DFT results

## Al5AgSeS7 (R3m, rhombohedral)
DD-r²SCANH results
calculated Eg^dir: 2.737 eV

## ditellurium iodide (C2/m, monoclinic)
rev-vdW-DF2 results
crystal density: 5.556 g cm⁻³
average nearest-neighbor distance ⟨dNN⟩: 2.993 Å
lattice constant a: 14.49 Å
b: 4.169 Å
c-axis lattice parameter: 8.656 Å
lattice angle β of the conventional cell: 119.1 degrees
experiment: Te2I (Pnma): density = 5.88 g/cm³ (single crystal, X-ray density, X-ray diffraction)

## Y3Ru2Zn4 (C2/m, monoclinic), +1% biaxial strain parallel to (001)
r2SCAN results
lattice constant a: 10.96 Å
b: 4.177 Å
c-axis lattice parameter: 8.509 Å
crystal density: 6.878 g cm⁻³
average nearest-neighbor distance ⟨dNN⟩: 2.666 Å
shortest bond length from Y to its first coordination sphere: 2.872 Å

## AlRu7 (Fm-3m)
PBEsol results
cell volume per atom: 13.4 Å³/atom

## NbMoN2 (P-6m2)
HSE06 results
cell volume per atom: 10.2 Å³/atom

## Ge7Si6C (R3m, rhombohedral)
GFN1-xTB (tight binding) results
DOS near EF (about ±0.4 eV): 0.098 states/eV per atom

## C4Cl3CoO4Pb (R3, rhombohedral), using the C4Cl3CoO4Ge cell parameters
HSE06+D3 results
calculated band gap: 3.46 eV

## Fe3Al2Ge (P-3m1, trigonal)
LDA results
remark: without LO-TO splitting
maximum zone-center phonon frequency (no LO-TO splitting): 392 cm-1

## Ti2FeCo2 (Immm)
vdW-DF2 results
net spin moment: 0.20 μB per atom

## Nb3TeI7 (P3m1, trigonal)
PET-OMAD-S+D3(BJ) (machine-learned potential) results
cell volume per atom: 28.7 Å³/atom

## Al5InP2As4 (P3m1, trigonal), under uniaxial strain of +1% in the [1-100] direction
PET-OMAD-S (machine-learned potential) results
E_strained − E_unstrained: 0.665 meV/atom
applied uniaxial stress (σ > 0 for tension): 0.938 GPa

## NbMoRuCo (F-43m, cubic), ε = +2.4% along [111], all other strain components zero
PBEsol results
average nearest-neighbor distance ⟨dNN⟩: 2.607 Å
shortest bond length from Mo to its first coordination sphere: 2.600 Å
maximum distance from Mo to its first-shell neighbors: 2.818 Å

## Na2ThSb2 (P-3m1, trigonal)
PBEsol results
K0: 37 GPa

## y-yttrium pyrosilicate, +2% biaxial strain parallel to (001)
PBEsol results
cell volume per atom: 13.1 Å³/atom
experiment: unstrained Y2Si2O7 (P21/m): volume = 12.79 Å³/atom (diffraction)

## bismuth sodium titanate (P4mm, tetragonal)
PBE0 results
calculated band gap: 4.48 eV
experiment: Bi0.5Na0.5TiO3 (rhombohedral perovskite, R3c): band gap = 3.07 eV (powder, UV-vis absorption)

## Mo3MnSn2C2 (P3m1, trigonal)
PET-OMat-S (machine-learned potential) results
E_f: -0.01 eV per atom